Calculated properties

Formula & Symmetry & Method & Remark & Result & measured \\
\hline
tetragonal CdCoRuV & #99 & mBEEF & doubtful & mean carrier speed at the Fermi energy 2.443 10⁵ m/s & - \\
C4H4O2 & P21 & HSE06+D3 & doubtful: two programs disagree under rVV10 & mean atomic volume 10 Å^3/atom & volume = 10.37 Å³/atom (118 K, diffraction) \\